DFT results

Task: estimate the PBE result for MoWAl [Imm2] (at 16 GPa).
Answer: cell volume per atom 14.7 A^3/atom

Task: estimate the PET-MAD-S 1.6 (machine-learned potential) result for ZnSnTe2 [P-4m2].
Answer: cell volume per atom 36.2 A^3/atom

Task: estimate the r2SCAN result for Au3Co3Fe2 [P4mm].
Answer: cell volume per atom 13.8 A^3/atom

Q: What does PBE give for Al3Ge2 [P4/mbm]?
A: The cell volume per atom is 18.2 A^3/atom.

Q: What does AM05 give for SnSi5Ge6 [C2]?
A: The cell volume per atom is 22.6 A^3/atom.

Q: What does MACE-MPA-0 (machine-learned potential) give for B1 yttrium(III) nitride?
A: The cell volume per atom is 14.8 A^3/atom.
As measured, it has a volume of 14.50 Å³/atom (diffraction).

Q: What does LAK give for SnO2 (tin(IV) oxide) [P3221]?
A: The cell volume per atom is 17.1 A^3/atom.
Experiment gives SnO2 (P42/mnm) a volume of 11.91 Å³/atom (diffraction).

Q: What does PET-OMAD-S+D3(BJ) (machine-learned potential) give for AsPSe3 [C2/m]?
A: The cell volume per atom is 20.2 A^3/atom.

Task: estimate the PBE+U result for Mn2Pb3Ge4O14 [P321].
Answer: cell volume per atom 14.2 A^3/atom

Q: What does r2SCAN give for Sn2Cr [Fddd] (remark: not the ground state; doubtful)?
A: The cell volume per atom is 21.5 A^3/atom.
Experimentally, it has a volume of 19.68 Å³/atom (diffraction).

Q: What does MACE-MPA-0 (machine-learned potential) give for Ruddlesden-Popper distrontium titanate [I4/mmm] (at 4 GPa)?
A: The cell volume per atom is 13.6 A^3/atom.
Measurements on Sr2TiO4 (I4/mmm) at ambient pressure find a volume of 13.58 Å³/atom (diffraction).

Task: estimate the LDA result for ordered Ga0.5Al0.5Sb [R3m].
Answer: cell volume per atom 28.1 A^3/atom

Q: What does PET-OMat-S (machine-learned potential) give for BiScO3 (bismuth scandium oxide) [R3c]?
A: The cell volume per atom is 14.1 A^3/atom.
Experiment gives BiScO3 (C2) a volume of 13.73 Å³/atom (diffraction).

Q: What does PBE+D3(BJ) give for orthorhombic diantimony triselenide [Pnma] (+2% biaxial strain in the (100) plane)?
A: The cell volume per atom is 27.0 A^3/atom.
Experimentally, unstrained Sb2Se3 (Pnma) has a volume of 26.92 Å³/atom (diffraction).

Q: What does SevenNet-0 (machine-learned potential) give for ordered Zr0.5Ti0.5O2 [P-4m2] (at 4 GPa)?
A: The cell volume per atom is 10.6 A^3/atom.

Task: estimate the PBE result for In6P5As [C222] (-1.6% biaxial strain in the (001) plane).
Answer: cell volume per atom 26.5 A^3/atom

Task: estimate the PBE+D3 result for BiSb3Te6 [R3m].
Answer: cell volume per atom 33.5 A^3/atom

Task: estimate the MACE-MPA-0 (machine-learned potential) result for LiMgPt4 [P-6] (+3.6% biaxial strain in the (0001) plane).
Answer: cell volume per atom 15.8 A^3/atom

Task: estimate the LDA result for ordered Mo0.5W0.5O3 [P4/mmm].
Answer: cell volume per atom 13.4 A^3/atom

Task: estimate the PBEsol result for Ta2O5 [C2/m] (remark: doubtful: it relaxed to a cell whose proportions differ from the given one's by over 8%).
Answer: cell volume per atom 17.4 A^3/atom
In experiments on Ta2O5 (Pmmm), the volume is 12.73 Å³/atom (diffraction).

Task: estimate the PBEsol result for Cd3HgSTe3 [Pm].
Answer: cell volume per atom 31.6 A^3/atom

Q: What does PBEsol give for Mg2CdCaS4 [Cm]?
A: The cell volume per atom is 24.9 A^3/atom.

Q: What does SevenNet-l3i5 (machine-learned potential) give for InSc2Y3N6 [Cm] (-2% biaxial strain in the (001) plane)?
A: The cell volume per atom is 13.2 A^3/atom.

Q: What does PBE give for rhombohedral BiFeO3 [R3c] (at 20 GPa)?
A: The cell volume per atom is 11.1 A^3/atom.
Experimentally, BiFeO3 (R3c) at ambient pressure has a volume of 12.47 Å³/atom (295 K, diffraction).